Simulation summary

wurtzite SiGe [P63mc], (10-10) surface, 16.9 Å film, hydrogen-capped | HSE06@PBE | calculated energy band gap: 1.26 eV; vs experiment: Si0.5Ge0.5 (alloy, amorphous): optical gap = 1.45 eV (film, hydrogenated a-Si,Ge:H, about 50 at.% Ge, glow discharge, Tauc plot)
BaCdSbF [P4/nmm, no. 129] | HSE06@PBE | calculated energy band gap: 0.84 eV
Mo4TeSeS6, sheet | HSE06@PBE | calculated energy band gap: 2.12 eV
ordered Ta₀.₅Nb₀.₅N [Pc, no. 7] | GW (G₀W₀@PBE) | calculated energy band gap: 0.66 eV
cadmium chloride [R-3m, no. 166] | HSE06 | calculated energy band gap: 4.64 eV; vs experiment: band gap = 6.4 eV (single crystal, near-normal-incidence reflectance)
Pb₃Cd₂Te₅(100) surface [C2/m, no. 12], 12.8 Å film | PBE | calculated energy band gap: 0.69 eV
antiperovskite Sr₃PbO | HSE06 | calculated energy band gap: 0.20 eV
ordered Al₀.₇₅In₀.₂₅Te₀.₂₅Se₀.₃₇₅S₀.₃₇₅ [P3m1, no. 156] | LDA | calculated energy band gap: 0.70 eV
ordered BaAg₂Hf₀.₅Zr₀.₅O₄ [P-1, no. 2] | HSE06@PBE | calculated energy band gap: 3.33 eV
2H-silicon carbide(10-10) surface, 8.0 Å film, hydrogen-capped | HSE06@PBE | calculated energy band gap: 3.98 eV; vs experiment: bulk SiC (2H, P63mc): band gap = 3.2 eV
cubic gallium phosphide(110) surface, 7.8 Å film | HSE06@PBE | calculated energy band gap: 1.95 eV; vs experiment: bulk GaP (zincblende, F-43m): band gap = 2.25 eV (300 K)
PdNiGeSi(001) surface [P2₁/m, no. 11], 6.0 Å film | PBEsol | calculated energy band gap: 0.00 eV
Fe4Co [C2/m], (100) surface, 3.5 Å film | PBE (remark: doubtful) | calculated energy band gap: 0.00 eV
cesium hexachlorostannate(111) surface [Fm-3m, no. 225], 5.8 Å film | LDA | calculated energy band gap: 2.82 eV; vs experiment: bulk Cs2SnCl6 (vacancy-ordered double perovskite, Fm-3m): band gap = 3.9 eV
B₄N₃P(010) surface [Cm, no. 8], 4.1 Å film | LDA | calculated energy band gap: 1.53 eV
palladium(II) selenide(11-20) surface [P6₃/mmc, no. 194], 3.8 Å film | PBE | calculated energy band gap: 0.00 eV; vs experiment: bulk PdSe (P42/m): band gap = 0.2 eV (thermal gap)
YSc₂InN₄(100) surface [I4/mmm, no. 139], 11.6 Å film | HSEsol | calculated energy band gap: 1.90 eV
zinc selenide [I-4m2, no. 119] | PBEsol+D3(BJ) | calculated energy band gap: 1.18 eV; vs experiment: ZnSe (F-43m): band gap = 2.69 eV
TiSn₃S₇Se [Cm, no. 8], 2D sheet, 1 layer | r2SCAN+D3(BJ) | calculated energy band gap: 0.82 eV
CaSc₂ZrO₆(010) surface [P2₁/c, no. 14], 7.7 Å film | PBEsol | calculated energy band gap: 3.68 eV
wurtzite GaN [P63mc], (10-10) surface, 5.5 Å film | PBE0@PBE | calculated energy band gap: 3.85 eV; vs experiment: bulk GaN (2H, P63mc): band gap = 3.4 eV
HfSSe [P3m1, no. 156], 2D sheet, 2 layers | HSE06 | calculated energy band gap: 1.35 eV
zinc-blende InSb [F-43m], (110) surface, 13.7 Å film | r²SCAN | calculated energy band gap: 0.80 eV; vs experiment: bulk InSb (cubic, F-43m): band gap = 0.18 eV (300 K)
Ba₂OS(11-20) surface [P3m1, no. 156], 4.6 Å film | HSE06@PBE | calculated energy band gap: 3.04 eV
MgSn5O6 [Pmm2] | rev-vdW-DF2 (remark: doubtful: the gap is so narrow that the bands may be crossed or inverted) | calculated energy band gap: 0.10 eV
SnPtS₄ [P2/m, no. 10] | PBE | calculated energy band gap: 0.69 eV
NaSr₃BiO₆ [R-3c, no. 167] | PBE | calculated energy band gap: 1.88 eV
Cr, (111) film, about 11 Å thick, with Co for the outermost Cr | LDA | calculated energy band gap: 0.00 eV
Na₃Ba₃BiP₂ [P-6, no. 174] | HSE03 | calculated energy band gap: 0.93 eV
NaLuO₂(001) surface [I4₁/amd, no. 141], 7.5 Å film | PBE | calculated energy band gap: 2.88 eV
FeCoB₂(100) surface [I-4m2, no. 119], 4.4 Å film | PBEsol | calculated energy band gap: 0.00 eV
PbSnI₆ [R3, no. 146], 2D sheet, 1 layer | rev-vdW-DF2 | calculated energy band gap: 0.70 eV